Simulation summary

[optB88-vdW] cubic perovskite TiPbO₃: computed E_g (direct) = 1.618 eV
[HSE03] SnTiS₄ (I-4), -3% [001] uniaxial strain: computed E_g (direct) = 2.154 eV
[LDA+U] Ti₂SnBaO₆ (Pmm2): computed E_g (direct) = 1.611 eV
[LDA] 2H-WSe₂, +1.2% (0001) biaxial strain: computed E_g (direct) = 1.460 eV [lab value: unstrained WSe2 (P63/mmc): smallest direct gap = 1.62 eV (300 K, piezoreflectance)]